First-principles data

GGA-PBEsol gives A-type Ce2O3 (biaxially strained by -3% in the (11-20) plane) a lattice constant a of 3.734 Å, a lattice constant c of 5.755 Å, a density of 7.622 g/cm³, a mean distance to the nearest neighbour of 2.326 Å, a shortest distance from O to its first shell of neighbours of 2.280 Å and a longest distance from O to its first shell of neighbours of 2.631 Å. In the lab, Ce2O3 (trigonal A-type sesquioxide, P-3m1) shows a = 3.892, c = 6.059 Å (300 K, neutron powder diffraction). In the lab, unstrained Ce2O3 (hexagonal, P-3m1) shows a density of 6.86 g/cm³ (298 K).
r²SCAN predicts that HfNbTaTiC4 [P-1] (biaxially strained by -2.4% in the (100) plane) has a volume of 10.8 Å³/atom.
HSE gives Nb2AlN [P63/mmc] (biaxially strained by -1.2% in the (10-10) plane) a density of states within about 0.2 eV of the Fermi level of 0.201 states/eV per atom, an energy relative to the unstrained cell of 4.858 meV/atom and a mean in-plane stress, positive in tension of -4.576 GPa.
HSE06+D3(BJ) gives C20H10N2 [P-1] (under 6 GPa) a theoretical smallest direct gap of 1.097 eV and a hole mass (harmonic mean over directions) of 1.842 m_e.
r2SCAN+D3(BJ) predicts that C9H6FNO3S [P-1] has an electron effective mass of 3.24 m_e.
GGA-PBEsol gives La2CoCuSi4 [Amm2] a density of states within about 0.2 eV of the Fermi level of 0.440 states/eV per atom.
HSE predicts that Ca3In2O6 [I4/mmm] (under 3 GPa) has a theoretical band gap of 2.41 eV.
vdW-DF2 gives Mn2RuZnC [P4/mmm] (remark: not the ground state; doubtful) a formation energy of 0.02 eV/atom.
EAM (force field) predicts that Ta3W3Ti2 [Immm] (at 12 GPa) has a volume of 16.1 Å³/atom.
r²SCAN predicts that Lu2SiSe [R-3m] has an elastic constant C13 of 44.08 GPa, an elastic constant C33 of 133.8 GPa, an elastic constant C44 of 62.92 GPa, a Poisson's ratio (Hill average) of 0.219, a longitudinal speed of sound in a polycrystal of 4.093 km/s and a transverse speed of sound in a polycrystal of 2.456 km/s.
r²SCAN predicts that AgCu2Bi4 [R-3m] (under 6 GPa) has a theoretical band gap of 0.00 eV.
MS-B86bl gives Ca4Au4AlCd [Pmmm] (remark: doubtful: it includes the strain energy of another functional's geometry) a formation energy of -0.68 eV/atom.
GGA-PBEsol gives SnHg2STe2 [C2/m] (at the lattice parameters of SnPb2STe2) a density of states within about 0.4 eV of the Fermi level of 0.348 states/eV per atom.
HLE16 gives BaSrGeS4 [P21/m] (-0.8% uniaxial strain along [100]) a theoretical smallest direct gap of 3.165 eV.
r²SCAN gives BaSrS2O8 [P-3m1] (remark: doubtful) a hole mass (harmonic mean over directions) of 2.878 m_e.
r2SCAN50 gives Hf3ZrS8 [R-3m] a theoretical band gap of 4.20 eV.
GGA-PBEsol predicts that Sr2ZnSb2 [Cmc21] has a formation energy of -0.82 eV/atom.
HSE06+D3 predicts that La2SnBr2 [R-3m] (biaxially strained by +1% in the (0001) plane) has a theoretical band gap of 0.62 eV.
r²SCAN gives C24H56BiI9N4 [P-1] ([010] axis strained uniaxially by -1.5%) (remark: doubtful: the cell isn't fully relaxed) a theoretical smallest direct gap of 2.260 eV. When unstrained C24H56BiI9N4 (P-1) is measured, the optical gap is 1.58 eV (absorption onset).
PET-OMAD-S (machine-learned potential) gives LiAu2Al [Fm-3m] (at the lattice parameters of ZrAu2Al) a shear modulus (Hill average) of 17.06 GPa, a Young's modulus (Hill average) of 45.27 GPa, an elastic constant C11 of 55.99 GPa, an elastic constant C12 of 37.27 GPa, an elastic constant C44 of 25.49 GPa and a Poisson's ratio (Hill average) of 0.327.
evGW0@r2SCAN gives BiS2 [C2/m] ([001] axis strained uniaxially by +1.6%) a theoretical band gap of 1.65 eV. When BiS2 (monoclinic high-pressure phase, C2/m) is measured, the band gap is 1.1 eV (powder, UV-Vis-NIR spectroscopy).
GGA-PBEsol predicts that wolframite-type NiMoO4 [P2/c] has a volume of 10.2 Å³/atom.
r²SCAN predicts that Al3P2As [C2/c] has a density of states within about 0.4 eV of the Fermi level of 0.295 states/eV per atom and an energy relative to the Immm order of 0.693 meV/atom.
r²SCAN predicts that AuAl [P21/m] has a volume of 17.1 Å³/atom.
HSE gives CaHF [F-43m] a lattice constant a of 5.454 Å, a density of 2.460 g/cm³ and a mean distance to the nearest neighbour of 2.362 Å.
HSE06+D3(BJ) gives C3H3IN2O3 [P21/m] (remark: doubtful: it includes the strain energy of another functional's geometry) a formation energy of -0.08 eV/atom.
r²SCAN predicts that SrBiSeS [R3m] has a density of 5.961 g/cm³, a mean distance to the nearest neighbour of 3.022 Å, a lattice constant a of 4.570 Å, a lattice constant c of 18.84 Å and a mean distance from the Sr site to its 6 nearest neighbours of 3.131 Å.
r²SCAN predicts that Sn3Si13 [R3m] has a lattice constant a of 3.992 Å, a lattice constant c of 78.60 Å, a density of 3.312 g/cm³ and a mean distance to the nearest neighbour of 2.393 Å.
GGA-PBEsol predicts that Hf2FeAl [P4/mmm] (remark: doubtful) has a lattice constant c of 6.631 Å.
SevenNet-l3i5 (machine-learned potential) gives BaCdBiCl [P4/nmm] (remark: without LO-TO splitting) a highest zone-center phonon of 184 cm-1.
LDA (VWN) predicts that TaTe2 [Pa-3] has a density of states within about 0.4 eV of the Fermi level of 1.253 states/eV per atom.
GGA-PBEsol gives MoCo3Pt4 [I4/mmm] a formation energy of -0.13 eV/atom.